{"compound": "NaCr₅Se₈", "space_group": "C2/m", "system": "neutral Vac_Se (site 1 of 4), calculated in a cell of 28 atoms", "method": "HSE06", "calculated largest energy gap near the Fermi level [eV]": 0.212, "calculated HOMO-LUMO gap [eV]": 0.054, "total magnetic moment per cell [μ_B]": 32, "maximum local spin moment [μ_B]": 3.528}
{"compound": "melilite-type strontium magnesium disilicate", "system": "Ca_Mg, 1/4 substitution", "method": "HISS", "calculated largest energy gap near the Fermi level [eV]": 7.151, "calculated HOMO-LUMO gap [eV]": 7.151, "experimental value": "undoped Sr2MgSi2O7 (P-421m): optical gap = 7.29 eV (powder, 10 K, host exciton peak in synchrotron VUV excitation spectrum)"}